Compound; Symmetry; Case; expt.; Method; Remark; Result
Pd7Au; Fm-3m; -; -; GFN1-xTB (tight binding); -; average volume per atom 16.2 Å^3/atom
Li7Ni; Fm-3m; -; -; MS-B86bl; -; average volume per atom 16.6 Å^3/atom
Mg3BN3; P63/mmc; -; -; r²SCAN; -; calculated band-gap energy 1.82 eV
CaO2Sb2Sc2Sr; Pmm2; -; -; PBEsol0+SOC; -; average volume per atom 23.9 Å^3/atom
Al2Co4GaSn; Pmmm; -; -; AM05; doubtful: it includes the strain energy of another functional's geometry; heat of formation -0.36 eV atom⁻¹
Cu4SiGeS4Te2; Cm; -; -; PBE0-1/3; doubtful: it includes the strain energy of another functional's geometry; E_mix (ref. Cu2GeS2Te and Cu2SiS2Te, both Imm2) 0.245 meV/atom
As5Nb6P; P-62m; -; -; GGA-PBEsol; without LO-TO splitting; top zone-centre optical mode 347 cm^-1
BrHSTl2; P21/m; +1% [100] uniaxial strain; -; RS-DDH; -; calculated band-gap energy 2.71 eV
white tin (Sn); -; -3.6% [100] uniaxial strain; -; optB86b-vdW; doubtful; E_strain -1.080 meV/atom
PoSc; P63/mmc; -; -; PET-MAD-S 1.6 (machine-learned potential); without LO-TO splitting; top zone-centre optical mode 211 cm^-1
InAl2BP4; Amm2; -; -; GGA-PBEsol; -; heat of formation -0.20 eV atom⁻¹
CdZn3Hg2S5Se; Cm; +3.6% biaxial strain in the (001) plane, other dimensions held; -; PET-MAD-S 1.6+D3(BJ) (machine-learned potential); -; wavenumber of the lowest-lying optical phonon at the Brillouin zone centre (negative if imaginary) 16.82 cm^-1
BaPt2Zn4; I4/mmm; -; -; mBEEF; -; DOS near E_F (about ±0.2 eV) 0.380 states/eV per atom
spinel MgSc2Se4; Fd-3m; -; optical gap 2.3 eV (a weak edge, below a stronger one near 2.8 eV, at 295 K, from a Tauc plot of absorption, on a powder); GW (G0W0@r²SCAN); -; calculated band-gap energy 2.59 eV
HfO3Zn; R3c; -; -; MACE-MPA-0+D3(BJ) (machine-learned potential); without LO-TO splitting; top zone-centre optical mode 747 cm^-1
Cl6NaRb2Tl; R-3; -; -; HSE; -; CBM effective mass 0.58 mₑ